Simulation summary

compound  space group  case  functional  remark  bulk modulus [GPa]  experiment
Hf<sub>5</sub>C<sub>4</sub>O  R-3m  on the lattice of Ti5C4O  r2SCAN meta-GGA  -  505  -
LaInBi<sub>2</sub> intermetallic  P6/mmm  -  MACE-MPA-0 (machine-learned potential)  -  45  -
Cd<sub>3</sub>HgS<sub>2</sub>Te<sub>2</sub>  R3m  -  r2SCAN meta-GGA  doubtful: differences from other cells or methods may come from unequal k-meshes, smearings or other settings  48  -
AgIn<sub>3</sub>P<sub>2</sub>Te<sub>2</sub>  P-4m2  -  SevenNet-l3i5 (machine-learned potential)  -  43  -
HfTiPd<sub>2</sub>Ge<sub>4</sub> (hafnium titanium palladium germanide)  P4mm  on the lattice of HfTiNi2Ge4  DFT (PBEsol)  -  190  -
ZrCdMg<sub>2</sub> intermetallic  P4/mmm  -  PET-MAD-S 1.6 (machine-learned potential)  -  61  -
Mg<sub>5</sub>BeSSe<sub>5</sub>  R3  -  PET-MAD-S 1.6 (machine-learned potential)  -  52  -
CsCl-type TiCo  -  -  DFT-LDA  doubtful  214  bulk modulus 154 GPa
ordered Ba<sub>0.8</sub>Sr<sub>0.2</sub>O  I4/m  -  DFT (PBEsol)  -  79  -
C<sub>4</sub>H<sub>20</sub>B<sub>4</sub>I<sub>2</sub>N<sub>2</sub>O<sub>6</sub>  P-1  at 3 GPa  r²SCAN+D3(BJ)  -  30  -
Cu2ZnHfS4  I-4  -  PET-OMat-S (machine-learned potential)  -  74  -
Pd<sub>4</sub>CoNi<sub>4</sub> intermetallic  I4/mmm  -  SevenNet-0 (machine-learned potential)  -  186  -
NbFeAs (niobium iron arsenide)  P-62m  -  r2SCAN meta-GGA  not the ground state; doubtful: it relaxed to a cell whose proportions differ from the given one's by over 8%  186  -
Na<sub>2</sub>PtS<sub>2</sub> (sodium platinum sulfide)  Immm  -  PET-OMAD-S+D3(BJ) (machine-learned potential)  -  50  -
YZrCo2  P4/mmm  -  MACE-MPA-0 (machine-learned potential)  -  109  -
Re<sub>5</sub>Ga intermetallic  Cmmm  -  MACE-MPA-0 (machine-learned potential)  -  264  -
Cd<sub>4</sub>AgAl<sub>3</sub> intermetallic  P4/mmm  -  r2SCAN meta-GGA  -  71  -
ZrFeCo<sub>4</sub> intermetallic  F-43m  -  PET-OMat-S (machine-learned potential)  -  154  -
Ba4ZnAg2Al  C2  -  MACE-MPA-0 (machine-learned potential)  -  19  -
AgSbSeS  R3m  -  PET-OMAD-S (machine-learned potential)  -  69  -
WMg<sub>6</sub> intermetallic  Fm-3m  -  DFT (PBEsol)  -  56  -
CaIrGaSn intermetallic  Cmc2<sub>1</sub>  -  DFT (PBEsol)  -  81  -
Ba<sub>2</sub>Au<sub>3</sub>Pb<sub>4</sub>As (barium gold lead arsenide)  P-4m2  on the lattice of Ba2Au3Sn4As  r2SCAN meta-GGA  -  78  -
ordered Ge<sub>1.5</sub>Si<sub>0.5</sub>C  Cm  -  GFN1-xTB (tight binding)  -  110  -